DFT results

- wurtzite InSb, under biaxial strain of -0.5% in the (112̄0) plane: DFT (PBE) ε_⊥ (normal to the (112̄0) plane) 0.386 %
- Mg4TeSe3 (P-43m): TASK calculated E_g (direct) 4.088 eV
- beta-Si₃N₄ (P6₃/m, no. 176), under biaxial strain of -1% in the (0001) plane: DFT (PBE) mean atomic volume 10.5 Å³/atom; vs lab value: unstrained Si3N4 (P63/m): volume 10.40 Å³/atom (295 K, diffraction)
- ordered In₀.₂₅Al₀.₇₅Sb (Amm2, no. 38), +2% strain along the [001] axis, no transverse cell relaxation: GLLB-SC (remark: doubtful) m_e* 0.08 m_e
- ordered Sn₀.₂₅Ge₀.₅₆₂₅Si₀.₁₈₇₅ (P3m1, no. 156), +3% axial strain in the [0001] direction: PET-OMAD-S (machine-learned potential) energy relative to the unstrained structure 7.238 meV atom⁻¹, axial stress under uniaxial loading (tensile positive) 3.080 GPa
- PbCdS₂ (R3̄m, no. 166), lattice parameters set to PbZnS₂ values: DFT (PBEsol) mean NN distance 2.684 Å, ⟨d⟩ from the Cd site to its 6 NNs 2.634 Å
- Cu₂NF (P4̄m2, no. 115): DFT (PBE) (remark: without LO-TO splitting) ω_max(Γ) 633 cm^-1
- BiIn₃O₆ (R3, no. 146), under biaxial strain of +2.4% in the (112̄0) plane: MACE-MPA-0 (machine-learned potential) mean atomic volume 14.4 Å³/atom